Computed values

r²SCAN predicts that In2Mg2CaN4 (space group Cm, no. 8) has a calculated min. direct gap of 1.046 eV. HSE06 predicts that Ag2AlBS4 (space group I-4) (+1.5% biaxial strain in the (001) plane, other dimensions held) has a calculated band gap Eg of 3.13 eV. rVV10 predicts that Pd5SnSe2 (space group I4/mmm) has a C33 of 63.52 GPa, a C44 of 29.20 GPa and a VRH Poisson's ratio of 0.283. HSE06 predicts that SnAu4Ag (space group F-43m, no. 216) has a cell volume per atom of 19.8 Å³/atom. r2SCAN+SOC predicts that PbSn2Se2Te (space group P3m1) (remark: doubtful: it includes the strain energy of another functional's geometry) has a formation energy from the elements of -0.40 eV atom⁻¹. PBEsol predicts that Fe2O5 (space group C2/m, no. 12) (remark: not the ground state) has a min. optical phonon freq. at Γ (imag. as negative) of 177.7 cm^-1. PET-OMAD-S (machine-learned potential) predicts that GaPt4Cd3 (space group I4/mmm, no. 139) has a cell volume per atom of 16.2 Å³/atom. MS-PBEl gives Pb5SeTe4 (space group R3m) a calculated band gap Eg of 0.68 eV. r2SCAN+rVV10 predicts that Ag3Ni2 (space group R-3m, no. 166) (remark: doubtful) has a largest single-site spin moment (m_max) of 0.740 Bohr magnetons. r2SCAN+rVV10 predicts that delafossite PdCoO2 (space group R-3m) (+3.6% shear strain between [11-20] and [1-100]) has a DOS within ~0.2 eV of EF of 0.124 states/eV per atom, a strain energy Es of 3.962 meV/atom and a tangential stress of 3.673 GPa. N12 predicts that AlB2-type WB2 (space group P6/mmm) has a cell volume per atom of 8.8 Å³/atom. Measurements on it find a volume of 8.03 Å³/atom (diffraction). PBEsol on HSE06 bands + SOC gives GaInSc2N4 (space group Amm2, no. 38) (uniaxially strained by -1.2% along [100]) an orientation-averaged electron mobility at 300 K of 672.0 cm2/V·s, an electron mobility μe in the loading direction at T = 300 K of 662.5 cm2/V·s, a mean transverse electron mobility (⊥ to the loading axis, 300 K) of 676.8 cm2/V·s, a hole mobility μh at 300 K (averaged over directions) of 52.37 cm2/V·s, a 300 K mobility of holes in the loading direction of 74.71 cm2/V·s and a μp (⊥ stress, avg., 300 K) of 41.20 cm2/V·s. WC predicts that CdCs2Cl2Br2 (space group I4/mmm, no. 139) has a calculated min. direct gap of 2.976 eV. HSE06 gives PbSi3 (space group C2/m, no. 12) a formation energy from the elements of 0.30 eV atom⁻¹. r²SCAN gives BeCdHg3Te5 (space group P1) a hole effective mass mh* harmonically averaged over directions of 0.126 m₀, a max. Γ phonon freq. (computed cell) of 404.9 cm^-1 and an energy relative to the composition-weighted average of BeCd4Te5 and BeHg4Te5 in their I-4 forms of 1.498 meV/atom. optB88-vdW gives Ga2PtSrSi (space group I4mm, no. 107) a formation energy from the elements of -0.69 eV atom⁻¹. PBEsol gives Al3Ga4NAs6 (space group R3m, no. 160) a cell volume per atom of 20.9 Å³/atom. PBEsol predicts that Au2BaSiSe4 (space group I222, no. 23) has a cell volume per atom of 26.3 Å³/atom. LDA predicts that AlGaB2N4 (space group R3m, no. 160) (under biaxial strain of +1% in the (0001) plane) has a calculated min. direct gap of 3.818 eV. WC gives Pb2SSe (space group I41/amd, no. 141) a cell volume per atom of 27.0 Å³/atom. PBEsol predicts that AlGaO2 (space group R-3m, no. 166) (uniaxially strained by +1.2% along [1-100]) has a min. optical phonon freq. at Γ (imag. as negative) of 106.0 cm^-1. HSE06+BSE predicts that ZnAl2O4 spinel (space group Fd-3m) (-1.5% uniaxial strain along [110]) has a BSE refractive index at 589 nm of 1.831. In experiments on unstrained ZnAl2O4 (gahnite, Fd-3m), the refractive index is 1.8 (at 589 nm). PBEsol predicts that Zn3Sr2BaO6 (space group C2, no. 5) has a cell volume per atom of 15.5 Å³/atom. r2SCAN+rVV10 predicts that NiPSe3 (nickel phosphorus triselenide) (space group C2/m, no. 12) (remark: not the ground state) has a minimum distance from Se to its nearest neighbors of 2.207 Å and a largest Se–ligand distance in the first coordination shell of 2.209 Å.